{"formula": "MgTiCl₆", "sg": "R3, no. 146", "case": "gap: G0W0, wavelength: 238, thickness: 500", "xc": "G0W0 from r2SCAN", "calculated G0W0 band gap used for the scissor correction of the spectrum [eV]": 4.44}
{"formula": "Pb2VO2(SeO3)2Cl", "sg": "P21", "xc": "r2SCAN, of the electrons alone, at long wavelengths", "refractive index (RI)": 2.143, "linear birefringence": 0.225}
{"formula": "Rb3Sb2Cl9", "sg": "P-3m1", "xc": "r2SCAN+rVV10", "density [g cm⁻³]": 3.17, "atomization energy per atom [eV/atom]": 3.07}
{"formula": "ThNiGeSi", "sg": "Cmcm", "case": "wavelength: 633, thickness: 10", "xc": "PBEsol, from the optical spectrum", "conduction-electron plasma energy [eV]": 3.32}
{"formula": "Er₂AlSi₂", "sg": "Immm, no. 71", "xc": "r2SCAN meta-GGA", "V/N [Å^3/atom]": 20, "experimental value": "volume 19.56 Å³/atom (diffraction)"}
{"formula": "Cu₉Ga₁₃S₂₄", "sg": "P4̄, no. 81", "xc": "HSE06+D3", "V/N [Å^3/atom]": 19}
{"formula": "Na₂SiO₃ (sodium metasilicate)", "sg": "Cc, no. 9", "xc": "r2SCAN+rVV10", "remark": "without LO-TO splitting", "highest optical phonon frequency at Γ [cm⁻¹]": 1021}
{"formula": "Ba₂InAlO₅", "sg": "P6₃/mmc, no. 194", "xc": "r2SCAN meta-GGA", "calculated band gap Eg [eV]": 2.5}
{"formula": "Zr₂In₂Pb₅C", "sg": "R3̄m, no. 166", "xc": "r2SCAN meta-GGA", "density [g cm⁻³]": 9.65, "atomization energy per atom [eV/atom]": 4.09, "density of states at the Fermi energy [per eV per atom]": 0.397}
{"formula": "Li₂PbSiO₄", "sg": "I4̄2m, no. 121", "xc": "r2SCAN meta-GGA", "V/N [Å^3/atom]": 11}
{"formula": "YZrN₂", "sg": "I4₁/amd, no. 141", "xc": "linear response in r2SCAN", "electron-phonon coupling constant λ": 0.64}
{"formula": "Ba₂ZrN₂Cl₂", "sg": "I4/mmm, no. 139", "xc": "r2SCAN+rVV10", "formation energy [eV/atom]": -2.1}
{"formula": "Ba₃GaN₃", "sg": "P6₃/m, no. 176", "xc": "r2SCAN meta-GGA", "formation energy [eV/atom]": -0.7}
{"formula": "Na₃VO₄ (sodium orthovanadate)", "sg": "P4̄3m, no. 215", "xc": "r2SCAN meta-GGA", "remark": "without LO-TO splitting", "highest optical phonon frequency at Γ [cm⁻¹]": 832}
{"formula": "Ca4HF8", "sg": "R-3m", "xc": "r2SCAN meta-GGA", "magnetic moment [μB per atom]": 0.0}
{"formula": "SrCaTi₂O₆", "sg": "Ama2, no. 40", "xc": "HSE06 hybrid DFT", "calculated min. direct gap [eV]": 3.64, "density [g cm⁻³]": 4.59}
{"formula": "B2 RuGa", "sg": "Pm3̄m, no. 221", "xc": "r2SCAN, from the optical spectrum", "conduction-electron plasma energy [eV]": 7.60}
{"formula": "YbOs₂P₂", "sg": "I4/mmm, no. 139", "xc": "r2SCAN meta-GGA", "electrical resistivity at 300 K [micro-ohm cm]": 12}
{"formula": "Ba3WO6", "sg": "Fm-3m", "xc": "HSE06 hybrid DFT", "calculated min. direct gap [eV]": 4.13}
{"formula": "HfZr2O", "sg": "P63/mmc", "xc": "r2SCAN meta-GGA", "formation energy [eV/atom]": -1.4}
{"formula": "SrTl5PbH", "sg": "P4/nmm", "xc": "r2SCAN+rVV10, from the Fermi surface", "average plasma frequency ωp [eV]": 4.99}
{"formula": "CsPdTlP₂", "sg": "Cmcm, no. 63", "xc": "r2SCAN meta-GGA", "high-frequency dielectric constant ε∞": 14.38}
{"formula": "InAlO₂", "sg": "Pbca, no. 61", "xc": "HSE06 hybrid DFT", "calculated min. direct gap [eV]": 1.34}
{"formula": "In₂(BF₄)F", "sg": "Pnnm, no. 58", "xc": "HSE06 hybrid DFT", "calculated band gap Eg [eV]": 4.0}